Computed values

La₂Sc₂InN₅ in R3m, No. 160 by GGA-PBEsol => V/N 14.0 A^3/atom
CaLaAuGa in F4̄3m, No. 216 by mBEEF => V/N 25.5 A^3/atom
AgPbCl₃ in Pm, No. 6 by HSE06 hybrid DFT => V/N 33.8 A^3/atom
Pt₅Ag₄ in I4/mmm, No. 139 by SG4 => V/N 15.5 A^3/atom
Tl₂ZrF₆ in P3̄m1, No. 164, +3% biaxial strain in the (0001) plane by vdW-DF2 => V/N 18.5 A^3/atom
Ba3MgCd2O6 in C2 by WC => V/N 18.5 A^3/atom
HfZr₃Cu₂ in P4mm, No. 99 by DFT-LDA => V/N 17.9 A^3/atom
ZrPtPdIn in F4̄3m, No. 216 by DFT-LDA => V/N 17.1 A^3/atom
CrB-type YGe in Cmcm, No. 63, +1.6% biaxial strain in the (001) plane by DFT-LDA => V/N 21.9 A^3/atom
L11 PdPt in R-3m by EAM (force field) => V/N 14.7 A^3/atom
LaAuSe₂ in Pnnm, No. 58, -4.5% biaxial strain in the (010) plane by r2SCAN meta-GGA => V/N 27.8 A^3/atom
LiCu₂Si in Fm3̄m, No. 225, at 15 GPa by DFT-LDA => V/N 10.0 A^3/atom [measured: LiCu2Si (Fm-3m) at ambient pressure: volume = 12.04 Å³/atom (diffraction)]
In₄Al₂PSb₅ in P3m1, No. 156 by r2SCAN meta-GGA => V/N 31.6 A^3/atom
BeMn₃O₆ in R3, No. 146 by r2SCAN meta-GGA => V/N 9.6 A^3/atom
GaAlAs2 in R-3m by DFT-LDA => V/N 18.1 A^3/atom
BaMgAg2Si in I-4m2 by HSE06 hybrid DFT => V/N 24.1 A^3/atom
Pd₄PtAg₄ in I4/mmm, No. 139, +2% uniaxial strain along [001] by EAM (force field) => V/N 15.6 A^3/atom
Li₂CaOTe in P4/mmm, No. 123 by r²SCAN+D4 => V/N 17.3 A^3/atom
Zr₂BTe in R3̄m, No. 166 by GGA-PBEsol => V/N 18.9 A^3/atom
SrPd4O8 in R-3m by GGA-PBEsol => V/N 14.8 A^3/atom
D03 Mg₃La by r²SCAN-L => V/N 25.7 A^3/atom [measured: volume = 26.29 Å³/atom (diffraction)]
MgHfNi₂ in Fm3̄m, No. 225 by GGA-PBEsol => V/N 14.5 A^3/atom
Ga7P2Sb5 in R3m by GGA-PBEsol => V/N 26.0 A^3/atom
Cs₃TeF in Pm3̄m, No. 221 by GGA-PBEsol => V/N 38.2 A^3/atom